DFT results

hexagonal Zr₆RuGa₂ in P6̄2m was studied in WC, where its density of states within about 0.2 eV of the Fermi level equals 1.050 states/eV per atom.
Within MS-PBEl, rhombohedral MgHf₂Pt₄Zn in R3̄m is found to have a density of states within about 0.2 eV of the Fermi level of 0.479 states/eV per atom.
Within BLYP, trigonal Li₂PbF₆ in P3̄1m (remark: doubtful) is found to have a hole mass (harmonic mean over directions) of 7.725 m_e.
Within rev-vdW-DF2, monoclinic Al₂GaSe₃ in C2/m is found to have a volume of 25 Å³ per atom.
Within HLE17, rhombohedral HgAlSbSe in R3m is found to have a theoretical smallest direct gap of 0.458 eV.
Cu2Ga4S6IBr in P1 was studied in r²SCAN, where its electron effective mass equals 0.24 electron masses.
Within LDA+U, CaFeSb2O6 in R3 is found to have a magnetic moment of 0.4 μB per atom.
Within CHGNet 0.3.0 (machine-learned potential), monoclinic Sn₂Cu₅S₇ in C2 (+2.4% isotropic strain within the (100) plane) is found to have a volume of 20 Å³ per atom. In experiments on unstrained Sn2Cu5S7 (C2), the volume is 19.59 Å³/atom (293 K, diffraction).